DFT results

formula & symmetry & system & method & remark & result & experiment \\
\hline
TaV2Si6 & C222 & on the lattice of TaNb2Si6 & OFR2 & - & DOS within ~0.2 eV of E$_{F}$ 0.493 states/eV per atom & - \\
intermetallic Nb$_{2}$Re$_{3}$ & C2/m, #12 & - & r²SCAN & - & lowest zone-center optical phonon frequency (negative if imaginary) 111.0 cm⁻¹ & - \\
Tl$_{2}$PbBr$_{2}$I$_{2}$ & C2/m, #12 & - & r²SCAN & - & formation enthalpy -1.0 eV per atom & - \\
fluorite-type PtSn$_{2}$ & Fm$\bar{3}$m, #225 & - & HSE & - & lowest zone-center optical phonon frequency (negative if imaginary) 132.7 cm⁻¹ & - \\
AlB$_{7}$N$_{8}$ & P3m1, #156 & -1% equibiaxial strain in (0001) & r²SCAN & - & V/N 6 Å^3/atom & - \\
cubic perovskite potassium metatantalate & - & - & r²SCAN & - & lattice parameter a 3.990 Å; density 7.006 g/cm³; mean NN distance 2.160 Å; distance from oxygen to the closest atom in its first coordination shell 1.995 Å; longest O–neighbour distance in the first coordination sphere 1.995 Å & a = 3.99 Å (cubic perovskite), density 7.022 g/cm³ (cubic perovskite, calculated from crystal structure) \\
KBrCl2 & P63/mmc & - & r²SCAN & - & V/N 40 Å^3/atom & - \\
intermetallic Pt$_{2}$Ag$_{5}$ & C2/m, #12 & - & HSE & - & computed VBM–CBM gap 0.0 eV & - \\
RbPbSbCl6 & P312 & - & HSE & - & computed VBM–CBM gap 3.8 eV & - \\
ordered Na$_{0.5}$Li$_{1.5}$Te & P$\bar{4}$m2, #115 & - & r²SCAN & - & formation enthalpy -1.2 eV per atom & - \\
Ba2BiI & R-3m & - & r²SCAN & - & formation enthalpy -1.7 eV per atom & - \\
ordered Ba$_{0.5}$Ca$_{0.5}$InAlTe$_{4}$ & P422, #89 & -1% equibiaxial strain in (001) & HSE & - & computed smallest direct gap 1.695 eV & - \\
ordered SrTa$_{0.5}$Nb$_{0.5}$F$_{7}$ & Pm, #6 & - & PET-OMAD-S+D3(BJ) (machine-learned potential) & - & V/N 13 Å^3/atom & - \\
zirconium rhodium gallium germanide Zr$_{3}$RhGa$_{3}$Ge$_{2}$ & P$\bar{6}$2m, #189 & - & PET-MAD-S 1.6 (machine-learned potential) & - & Voigt–Reuss–Hill shear modulus 44.95 GPa; Young's modulus E in the Hill approximation 121.1 GPa; single-crystal elastic constant C11 171.5 GPa; single-crystal elastic constant C12 99.59 GPa; single-crystal elastic constant C13 111.1 GPa; single-crystal elastic constant C33 206.9 GPa & - \\
hexagonal Ge$_{2}$Bi$_{2}$Te$_{5}$ & P$\bar{3}$m1, #164 & - & r²SCAN & doubtful: it includes the strain energy of another functional's geometry & formation enthalpy -0.1 eV per atom & formation enthalpy -210 kJ/mol, or -0.2418 eV/atom (powder, 298 K, EMF of concentration cells) \\
AgCuCdSnSe4 & I-4 & - & r²SCAN & - & V/N 26 Å^3/atom & - \\